Simulation summary

Compound, Symmetry, Method, Result, expt.
tetragonal BaCdSe4Ti, P4/nbm, r2SCAN meta-GGA, density ρ 4.532 g/cm^3; average nearest-neighbor distance ⟨d_NN⟩ 2.589 Å; length of lattice vector a 8.338 Å; lattice parameter c 6.466 Å; avg. NN distance at the Cd site (4 neighbors) 2.652 Å, -
rhombohedral Mg3S4Zn, R-3m, r2SCAN meta-GGA, density ρ 3.204 g/cm^3; average nearest-neighbor distance ⟨d_NN⟩ 2.577 Å; length of lattice vector a 3.657 Å; lattice parameter c 35.78 Å; avg. NN distance at the S site (6 neighbors) 2.585 Å, -
monoclinic Hg2PbSSeTe, P21, DFT (PBEsol), density ρ 7.652 g/cm^3; average nearest-neighbor distance ⟨d_NN⟩ 2.653 Å; length of lattice vector a 6.992 Å; unit cell dimension b 6.979 Å; lattice parameter c 8.282 Å; interaxial angle β in the conventional cell 114.5 deg, -
VFeP, P63/mmc, DFT (PBEsol), density ρ 6.957 g/cm^3; average nearest-neighbor distance ⟨d_NN⟩ 2.332 Å; length of lattice vector a 3.936 Å; lattice parameter c 4.903 Å; avg. NN distance at the P site (11 neighbors) 2.474 Å, -
trigonal S3TeTi2, P3m1, r2SCAN+D3(BJ), density ρ 4.214 g/cm^3; average nearest-neighbor distance ⟨d_NN⟩ 2.472 Å; length of lattice vector a 3.481 Å; lattice parameter c 12.00 Å; avg. NN distance at the Ti site (6 neighbors) 2.506 Å, -
orthorhombic AsBiSb2Y4, Cmmm, r2SCAN meta-GGA, density ρ 6.332 g/cm^3; average nearest-neighbor distance ⟨d_NN⟩ 3.025 Å; length of lattice vector a 8.709 Å; unit cell dimension b 12.28 Å; lattice parameter c 4.329 Å; average distance from Sb to its 6 nearest neighbors 3.072 Å, -
orthorhombic lanthanum ferrite (LaFeO3), Imma, DFT (PBEsol), density ρ 7.229 g/cm^3; average nearest-neighbor distance ⟨d_NN⟩ 2.028 Å; length of lattice vector a 5.381 Å; unit cell dimension b 7.607 Å; lattice parameter c 5.449 Å; avg. NN distance at the Fe site (6 neighbors) 1.927 Å, "LaFeO3 (orthorhombic, Pnma): density = 6.63 g/cm³"
Ti3W5, Cmmm, r2SCAN meta-GGA, density ρ 13.94 g/cm^3; average nearest-neighbor distance ⟨d_NN⟩ 2.732 Å; length of lattice vector a 6.315 Å; unit cell dimension b 8.940 Å; lattice parameter c 4.485 Å; avg. NN distance at the Ti site (8 neighbors) 2.742 Å, -
triclinic Ba4BiO10Y3, P1, DFT (PBEsol), density ρ 5.464 g/cm^3; average nearest-neighbor distance ⟨d_NN⟩ 2.214 Å; length of lattice vector a 6.293 Å; unit cell dimension b 7.455 Å; lattice parameter c 7.746 Å; Y-site bond distance averaged over the first neighbor shell 2.150 Å, -
tetragonal As2CaCs2Mg, P-4m2, r2SCAN meta-GGA, density ρ 3.912 g/cm^3; average nearest-neighbor distance ⟨d_NN⟩ 3.184 Å; length of lattice vector a 4.903 Å; lattice parameter c 8.477 Å; avg. NN distance at the Cs site (14 neighbors) 4.012 Å, -
CuGaC4N4, P-43m, r2SCAN meta-GGA, density ρ 2.009 g/cm^3; average nearest-neighbor distance ⟨d_NN⟩ 1.311 Å; length of lattice vector a 5.811 Å; avg. NN distance at the Ga site (4 neighbors) 1.952 Å, a = 5.729 Å (X-ray powder diffraction)
rhombohedral AlGaSb5Y3, R3m, r2SCAN meta-GGA, density ρ 4.431 g/cm^3; average nearest-neighbor distance ⟨d_NN⟩ 2.801 Å; length of lattice vector a 4.575 Å; lattice parameter c 60.32 Å; avg. NN distance at the Y site (4 neighbors) 2.973 Å, -
orthorhombic Ag3AuCa4P4, Imm2, r2SCAN meta-GGA, density ρ 5.347 g/cm^3; average nearest-neighbor distance ⟨d_NN⟩ 2.700 Å; length of lattice vector a 4.308 Å; unit cell dimension b 15.56 Å; lattice parameter c 7.454 Å; average distance from Au to its 3 nearest neighbors 2.481 Å, -
cubic AuBrCsRb, F-43m, HSE06 hybrid DFT, density ρ 5.174 g/cm^3; average nearest-neighbor distance ⟨d_NN⟩ 3.723 Å; length of lattice vector a 8.599 Å; avg. NN distance at the Br site (8 neighbors) 3.723 Å, -
tetragonal AuGaMg2S4, I-42m, r2SCAN meta-GGA, density ρ 4.210 g/cm^3; average nearest-neighbor distance ⟨d_NN⟩ 2.354 Å; length of lattice vector a 5.689 Å; lattice parameter c 10.81 Å; avg. NN distance at the Au site (4 neighbors) 2.538 Å, -
HfNbMo2, Fm-3m, r2SCAN meta-GGA, density ρ 11.10 g/cm^3; average nearest-neighbor distance ⟨d_NN⟩ 2.823 Å; length of lattice vector a 6.520 Å; avg. NN distance at the Nb site (8 neighbors) 2.823 Å, -